Computed values

## InZnAc2 (Fm-3m)
DFT (r2SCAN) results
atomic volume: 32.7 Å^3/atom

## AlCuGeTe4 (I-4)
r²SCAN+rVV10 results
atomic volume: 29.2 Å^3/atom

## YZr2Sn (P4/mmm)
DFT (r2SCAN) results
atomic volume: 24.1 Å^3/atom

## Al32F (P-43m), spin polarisation off
DFT (r2SCAN) results
atomic volume: 15.8 Å^3/atom

## TiP4O12 (Pbcn)
DFT (r2SCAN) results
atomic volume: 13.9 Å^3/atom

## NiV6Si (Pm-3)
DFT (r2SCAN) results
atomic volume: 12.7 Å^3/atom

## RuTeSe (P213)
HSEsol results
atomic volume: 19.1 Å^3/atom

## Ni2MnMg3 (Fd-3m)
DFT (r2SCAN) results
atomic volume: 15.7 Å^3/atom

## VNiB (Cmcm)
DFT (r2SCAN) results
atomic volume: 9.5 Å^3/atom

## Sn2AgSr3 (Pnma)
DFT (r2SCAN) results
atomic volume: 34.4 Å^3/atom

## AgCuMg28Al2O32 (Cmmm)
r²SCANh results
atomic volume: 9.3 Å^3/atom

## quartz-type germanium dioxide, spin polarisation off
r²SCAN+rVV10 results
atomic volume: 13.2 Å^3/atom
lab value: GeO2 (P3121): volume 13.54 Å³/atom (298 K, diffraction)